Computed values

## ordered MoS₁.₅Se₀.₅ [C2/m], two-dimensional structure, 2L
DFT-LDA results
conduction band minimum below the vacuum level: 4.51 eV

## PbSnSe₂, two-dimensional structure
DFT-LDA results
remark: doubtful
conduction band minimum below the vacuum level: 3.32 eV

## GeBiGaSe₄, two-dimensional structure
DFT (PBE) results
conduction band minimum below the vacuum level: 4.77 eV

## ordered GeS₀.₅Te₀.₅(010) slab [Cm], 6.0 Å thick
DFT (PBEsol) results
conduction band minimum below the vacuum level: 4.23 eV

## rhombohedral CrCl3 [R-3], sheet, 2 layers
rev-vdW-DF2 results
conduction band minimum below the vacuum level: 5.04 eV

## zinc blende ZnS(110) slab, 5.7 Å thick
DFT-LDA results
conduction band minimum below the vacuum level: 3.79 eV
measured: electron affinity = 3.8 eV ((110) face, photoemission ionisation energy minus band gap)

## ordered Ge₀.₂₅Si₀.₇₅(112̄0) slab [P3m1], 5.8 Å thick hydrogen-passivated film
PBE0@PBE results
conduction band minimum below the vacuum level: 2.36 eV

## chalcopyrite SnBeP₂(110) slab, 7.6 Å thick
HSE06@PBE results
conduction band minimum below the vacuum level: 4.35 eV

## ordered KCl₀.₅I₀.₅(112̄0) slab [R3̄m], 11.4 Å thick
WC results
conduction band minimum below the vacuum level: 1.07 eV

## 1T-PtSSe, two-dimensional structure, 2L
PBE+D3(BJ) results
remark: doubtful
conduction band minimum below the vacuum level: 4.28 eV

## cubic PbF₂(111) slab, 10.4 Å thick
DFT (PBE) results
conduction band minimum below the vacuum level: 2.49 eV

## Al5InTe3Se3, sheet
DFT-LDA results
remark: doubtful
conduction band minimum below the vacuum level: 4.30 eV

## In2GaAs3 [I-4m2], (100) surface, 4.2 Å film
DFT (PBE) results
conduction band minimum below the vacuum level: 3.87 eV

## ordered Cd₀.₅Zn₀.₅Te(112̄0) slab [P3m1], 4.4 Å thick
PBE0@PBE results
conduction band minimum below the vacuum level: 2.60 eV

## Pt₂SnS₆ [P3̄1m], two-dimensional structure, 1 layer thick
r²SCAN+rVV10 results
conduction band minimum below the vacuum level: 4.46 eV

## hexagonal Li₃Sb(0001) slab [P6₃/mmc], 8.3 Å thick
PBE0@PBE results
conduction band minimum below the vacuum level: 1.57 eV
measured: Li3Sb (hexagonal, P63/mmc): electron affinity = 2.9 eV (n-type photocathode)